We ran revTPSS on B33 HfPt (Cmcm) and found that its lattice constant a is 3.323 Å, its unit-cell parameter b is 10.246 Å and its cell parameter along the c axis is 4.292 Å. When caesium chromate (Pnma) is calculated with PBEsol, the unit-cell parameter b is 6.218 Å and the cell parameter along the c axis is 11.121 Å. In experiments on Cs2CrO4 (Pnma), a = 8.363, b = 6.226, c = 11.135 Å (diffraction, on the paper's own axes). When iron pyrite (FeS2) is calculated with rVV10, the spin moment per Fe atom is 0.00 Bohr magnetons. When cubic GeTe (Fm-3m) is calculated with PBE0, the E_form is -0.01 eV per atom. Measurements on GeTe (R3m) find a formation enthalpy of -32.64 kJ/mol (298 K). When CeRh3 (Pm-3m) is calculated with r2SCANh, the cell volume per atom is 16.2 Å3/atom. In the lab, it shows a volume of 16.28 Å³/atom (diffraction). When HoPt3 (Pm-3m) is calculated with r2SCAN0, the cell volume per atom is 16.6 Å3/atom. Measurements on HoPt3 (Pm-3m) find a volume of 16.71 Å³/atom (diffraction). We ran vdW-DF3-opt2 on perovskite NaOsO3 (remark: in its own antiferromagnetic order) and found that its total magnetic moment per atom is 0.00 Bohr magnetons per atom. We ran r2SCAN-L on α-tantalum hemicarbide (P-3m1) and found that its cell volume per atom is 13.9 Å3/atom. Measurements on it find a volume of 13.77 Å³/atom (293 K, diffraction). When fluorite-type barium fluoride is calculated with PBEsol, the E_form is -3.91 eV per atom. As measured, it has a formation enthalpy of -1197 kJ/mol. When Heusler Ni2VSn is calculated with PET-OMat (a learned potential that was trained on PBE), at its own relaxed structure and not DFT's (remark: in space group I4/mmm), the E_form is -0.12 eV per atom. When B1 lithium chloride is calculated with r2SCAN+D4, the ω_max(Γ) with LO-TO splitting is 405 1/cm and the Γ-point LO phonon wavenumber is 405 1/cm. Experimentally, it has a zone-centre LO phonon of 398 cm⁻¹ (NaCl type, infrared reflectivity oscillator fit). When cubic Laves phase LuFe2 is calculated with r²SCAN, the cell volume per atom is 15.7 Å3/atom.